{"compound": "Ti6Ni7Ga16", "space_group": "Fm-3m", "method": "LAK", "density of states within about 0.4 eV of the Fermi level [states/eV per atom]": 0.370}
{"compound": "Al8BC5", "space_group": "R-3m", "system": "+0.8% uniaxial strain along [0001]", "method": "GGA-PBEsol", "remark": "doubtful", "density of states within about 0.4 eV of the Fermi level [states/eV per atom]": 0.159}
{"compound": "Hf3NbO8", "space_group": "Cmmm", "method": "GGA-PBEsol", "density of states within about 0.4 eV of the Fermi level [states/eV per atom]": 0.402}
{"compound": "hexagonal Sn₆Mn₆Mg", "space_group": "P6/mmm, hexagonal", "system": "↑↓↑↓ spin stacking of (0001) planes", "method": "GGA-PBEsol", "density of states within about 0.4 eV of the Fermi level [states/eV per atom]": 0.755, "largest spin moment on one atom [μB]": 2.462, "expt.": "Sn6Mn6Mg (P6/mmm): ordered moment 2.29 μB (single crystal, for Mn, 5 K, single-crystal neutron diffraction)"}
{"compound": "rhombohedral V₂Ti₅C₂N₅", "space_group": "R3m, rhombohedral", "method": "r²SCAN", "density of states within about 0.4 eV of the Fermi level [states/eV per atom]": 0.435}
{"compound": "NiVTe4", "space_group": "P21/m", "system": "+1.2% uniaxial strain along [010]", "method": "GGA-PBE", "density of states within about 0.4 eV of the Fermi level [states/eV per atom]": 0.573}
{"compound": "cubic VZr₃N₄", "space_group": "Pm-3m, cubic", "system": "+1% equibiaxial strain in (001)", "method": "LAK", "density of states within about 0.4 eV of the Fermi level [states/eV per atom]": 0.198, "largest spin moment on one atom [μB]": 2.246}
{"compound": "trigonal Sn₆Cu₂Pd₃Co", "space_group": "P-3m1, trigonal", "system": "[0001] axis strained uniaxially by -1%", "method": "GGA-PBEsol", "remark": "doubtful: the average over energy may be far from the value at the Fermi level itself, and can even change the other way", "density of states within about 0.4 eV of the Fermi level [states/eV per atom]": 0.502}